DFT results

According to HSE06@PBE, orthorhombic Zr$_3$Ge$_3$N$_8$ (Imm2) has a calculated band gap of 1.73 eV. At the PBE level, HfZrSi2O8 (C222) (remark: doubtful) shows a mean electron mass of 1.15 electron masses. At the PBEsol level, TiRuPtAl (P4mm) shows an energy of formation of -0.88 eV per atom. According to PBEsol, orthorhombic bismuth niobate (Cmmm) has a volume of 14.0 Å³ per atom. In experiments on BiNbO4 (P-1), the volume is 13.55 Å³/atom (diffraction). At the PBEsol level, tetragonal TiRuIrAl (P4mm) (uniaxial [001] strain of +3%, laterally clamped) shows a uniaxial stress, positive in tension of 11.81 GPa. According to PBEsol, orthorhombic AgCu$_3$Au$_2$Sn$_2$ (Amm2) (remark: doubtful: it includes the strain energy of another functional's geometry) has an energy of formation of 0.01 eV per atom. At the PBEsol level, indium nitride (sheared by +3.6% between the [0001] and [1$\bar{1}$00] axes) shows a mean distance to the nearest neighbour of 2.154 Å, a shortest distance from In to its first shell of neighbours of 2.154 Å and a longest distance from In to its first shell of neighbours of 2.166 Å. At the r2SCAN+rVV10 level, tetragonal ScBa$_2$BiO$_6$ (P4/mmm) (ordering with P4/mmm symmetry, 67% of pairs unlike) (remark: doubtful: it includes the strain energy of another functional's geometry) shows an energy of formation of -2.75 eV per atom.